Sr3CrN3 (P63/m): calculated and measured properties

### Lattice constant c
| source | value | notes |
|---|---|---|
| GGA-PBE | 5.244 Å | calculated |
| r2SCAN meta-GGA | 5.225 Å | calculated |
| experiment | 5.249 Å | single crystal, single-crystal X-ray diffraction |

### Lattice constant a
| source | value | notes |
|---|---|---|
| r2SCAN meta-GGA | 7.788 Å | calculated |
| GGA-PBE | 7.822 Å | calculated |
| experiment | 7.724 Å | single crystal, single-crystal X-ray diffraction |